When TaC (Fm-3m) is measured, the volume is 11.04 Å³/atom (diffraction). We ran rVV10 on cubic TaC and found that its volume is 11.5 Å³/atom. We ran PET-OMat-S (machine-learned potential) on CdGa2PbO6 (space group R-3) (at 3 GPa) and found that its volume is 13.4 Å³/atom. When Sn4SiGe3 (space group P3m1) is calculated with SevenNet-l3i5 (machine-learned potential), the volume is 28.8 Å³/atom. We ran Stillinger-Weber (force field) on Cd2Hg5Se7 (space group R3m) and found that its volume is 28.0 Å³/atom. We ran PBE+D3(BJ) on Mg3H4Se5 (space group P-3m1) (at 2 GPa) and found that its volume is 16.9 Å³/atom. When MgCdZn2O4 (space group P3m1) is calculated with DFT-r2SCAN, the volume is 12.9 Å³/atom. When Ta2Br (space group C2/m) is calculated with DFT-PBEsol, the volume is 18.6 Å³/atom. Experiment gives SrTiO3 (Pm-3m) a volume of 11.85 Å³/atom (diffraction). When cubic perovskite SrTiO3 is calculated with PBE+U, the volume is 12.3 Å³/atom.